{"compound": "TaTiS3Se", "space_group": "P3m1, #156", "system": "at the lattice parameters of HfTaS3Se", "method": "rVV10", "remark": "without LO-TO splitting", "ω_max(Γ) [cm^-1]": 332}
{"compound": "Mo3TiS6Te2", "space_group": "P3m1, #156", "method": "rVV10", "remark": "without LO-TO splitting", "ω_max(Γ) [cm^-1]": 412}
{"compound": "α-Li2O", "system": "+1.5% [001] uniaxial strain", "method": "DFT-HSE06", "remark": "without LO-TO splitting", "ω_max(Γ) [cm^-1]": 543, "measured": "unstrained Li2O (antifluorite, Fm-3m): highest zone-centre phonon 520 cm⁻¹ (powder, Raman spectroscopy)"}
{"compound": "CaTl2GeSe4", "space_group": "I-42m", "method": "DFT-PBEsol", "remark": "without LO-TO splitting", "ω_max(Γ) [cm^-1]": 258}
{"compound": "NbW2TaP4", "space_group": "P-6m2, #187", "method": "PET-OMat-S (machine-learned potential)", "remark": "without LO-TO splitting", "ω_max(Γ) [cm^-1]": 429}
{"compound": "AgAuYCa", "space_group": "F-43m, #216", "method": "MACE-MPA-0 (machine-learned potential)", "remark": "without LO-TO splitting", "ω_max(Γ) [cm^-1]": 165}
{"compound": "AuRh", "space_group": "I41/amd, #141", "method": "DFT-HSE06", "remark": "without LO-TO splitting", "ω_max(Γ) [cm^-1]": 189}
{"compound": "Hg5S2SeTe2", "space_group": "I-4m2", "method": "DFT-PBEsol", "remark": "without LO-TO splitting", "ω_max(Γ) [cm^-1]": 229}
{"compound": "Y2MgTe4", "space_group": "R-3m, #166", "method": "DFT (LDA)", "remark": "without LO-TO splitting", "ω_max(Γ) [cm^-1]": 248}
{"compound": "SnPt2La", "space_group": "R-3m, #166", "method": "DFT-PBEsol", "remark": "without LO-TO splitting", "ω_max(Γ) [cm^-1]": 185}
{"compound": "PbMn3", "space_group": "P63/mmc, #194", "method": "DFT-PBEsol", "remark": "without LO-TO splitting", "ω_max(Γ) [cm^-1]": 253}
{"compound": "Ti3Mo", "space_group": "Immm", "method": "PET-MAD-S 1.6 (machine-learned potential)", "remark": "without LO-TO splitting", "ω_max(Γ) [cm^-1]": 281}